Calculated properties

* chalcopyrite NaPN2 in I-42d: r2SCAN+rVV10 average volume per atom 10.7 Å3/atom; vs experiment: volume 10.78 Å³/atom (diffraction)
* Be4InIr in F-43m: DFT-PBEsol average volume per atom 10.6 Å3/atom
* AsIn3N2 in Cmc2_1: MACE-MPA-0 (machine-learned potential) average volume per atom 19.4 Å3/atom
* Al4Ge in I4/m: DFT-HSE06 calculated band gap 0.00 eV
* CuRh3 in I4/mmm: DFT-r2SCAN E_form 0.03 eV/atom
* AgPt2Sc in I4/mmm: DFT-PBEsol stiffness matrix element C13 154.2 GPa, stiffness matrix element C33 254.2 GPa, stiffness matrix element C44 98.22 GPa, ħω_p (directional average) 4.912 eV, in-plane Drude plasma frequency 4.702 eV, ω_p ∥ c 5.306 eV
* AuIrSc4 in P4/mmm, at the lattice parameters of Ti4IrAu: DFT-HSE06 DOS within ~0.2 eV of E_F 0.221 states/eV per atom, spin polarization near the Fermi level 19.20 %, maximum site-projected spin moment 0.651 Bohr magnetons
* TaSe2 in R-3m, -1.5% uniaxial strain along [11-20]: HSE06+D3(BJ) DOS within ~0.2 eV of E_F 0.402 states/eV per atom, average v_F 6.725 10⁵ m/s, energy difference ΔE with respect to the unstrained lattice 2.088 meV atom⁻¹, uniaxial stress (tension positive) -2.203 GPa
* InLiTe2 in P-3m1, under an applied pressure of 2 GPa: MACE-MPA-0 (machine-learned potential) (remark: without LO-TO splitting) highest phonon wavenumber at q = 0 (without LO–TO splitting) 230 cm⁻¹
* SSeSi in Ima2, under an applied pressure of 6 GPa: DD-r2SCANH calculated band gap 3.12 eV
* F4MgTl2 in I4/mmm: EV93 CBM effective mass 0.46 mₑ
* Gd2GeNi2Si5 in Amm2: HSE03 DOS within ~0.2 eV of E_F 0.237 states/eV per atom, spin polarization near the Fermi level 8.22 %, maximum site-projected spin moment 7.098 Bohr magnetons
* B1 AsIn, uniaxially strained by -3% along [110]: DFT-HSE06 average volume per atom 22.7 Å3/atom; vs experiment: unstrained AsIn (F-43m): volume 27.79 Å³/atom (diffraction)
* CaCr4MnSe8 in F-43m, uniaxially strained by -0.5% along [111]: PBEsol+DMFT maximum long-time d-shell magnetic moment in the paramagnetic phase 4.794 Bohr magnetons, largest equal-time local magnetic moment of any d shell 4.817 Bohr magnetons
* BaCuGa in P-6m2: DFT-HSE06 calculated band gap 0.00 eV
* Ti3AuN in P63/mmc: DFT-PBEsol stiffness matrix element C33 317.5 GPa, stiffness matrix element C44 55.93 GPa, polycrystalline Poisson's ratio ν (Hill average) 0.302, polycrystalline longitudinal sound velocity 5.661 km/s, aggregate shear-wave velocity V_S 3.013 km/s, Debye temperature from elastic constants 418.7 K
* GaNaSTe in Cc: DFT-PBEsol aggregate shear-wave velocity V_S 1.649 km/s, Debye temperature from elastic constants 183.1 K
* tetragonal BaO3Pb in I4/mcm: DFT-HSE06 calculated lowest direct bandgap 0.356 eV
* BCo in Pnma, (001) plane strained biaxially by +1.6%, remaining dimensions unchanged: DFT-PBEsol (remark: without LO-TO splitting) highest phonon wavenumber at q = 0 (without LO–TO splitting) 677 cm⁻¹
* BaGa2S2Se2 in Cccm: DFT-r2SCAN CBM effective mass 0.44 mₑ
* HfSiO4 in I-4m2: DFT-HSE06 volumetric mass density 3.289 g/cm³, nearest-neighbor distance averaged over all atoms 1.669 Å, a 8.175 Å, average Hf-site bond length (4 nearest neighbors) 1.922 Å; vs experiment: HfSiO4 (hafnon, I41/amd): density 6.976 g/cm³ (X-ray)
* Ag2C3CuN3S3 in Cm: HSE03 polycrystalline longitudinal sound velocity 3.713 km/s, aggregate shear-wave velocity V_S 1.703 km/s, Debye temperature from elastic constants 205.3 K
* CdZnSSe in Pmm2, +2.4% biaxial strain in the (001) plane: Stillinger-Weber (force field) average volume per atom 24.3 Å3/atom
* CuNi2Co3 in P4/mmm: DFT-PBEsol (remark: without LO-TO splitting) highest phonon wavenumber at q = 0 (without LO–TO splitting) 282 cm⁻¹